{"formula": "ZrAs₂O₆F₂", "sg": "P3̄m1", "xc": "r2SCAN+D3(BJ)", "remark": "doubtful", "directionally averaged hole effective mass (harmonic mean) [m_e]": 2.334}
{"formula": "ZrPtPdMg", "sg": "F4̄3m", "xc": "rMS-RPBEl", "atomic volume [Å³ per atom]": 17.3}
{"formula": "BeAg₂I₂Br₂", "sg": "Fmm2", "xc": "PBEsol", "ε_∞ (isotropic average)": 4.396, "mean long-wavelength refractive index": 2.097}
{"formula": "KLaTe2", "sg": "R-3m", "xc": "PBEsol", "remark": "without LO-TO splitting", "highest optical phonon frequency at Γ [cm⁻¹]": 146}
{"formula": "Hf₄P", "sg": "Pm3̄m", "xc": "WC", "density of states N(E) averaged over approximately E_F ± 0.2 eV [states/eV per atom]": 1.050}
{"formula": "AgGaTe₂", "sg": "I4̄2d", "case": "-1.5% biaxial strain in the (110) plane", "xc": "r2SCAN", "atomic volume [Å³ per atom]": 30.2, "measured": "unstrained AgGaTe2 (I-42d): volume 29.51 Å³/atom (diffraction)"}
{"formula": "KNa₂PO₃S", "sg": "Cm", "case": "-1.5% biaxial strain in the (001) plane, other dimensions held", "xc": "DD-RSH-CAM", "theoretical minimum direct band gap [eV]": 7.873}
{"formula": "CaOs₂As₂", "sg": "I4/mmm", "xc": "PBEsol", "bulk resistivity at room temperature [μΩ-cm]": 35.9}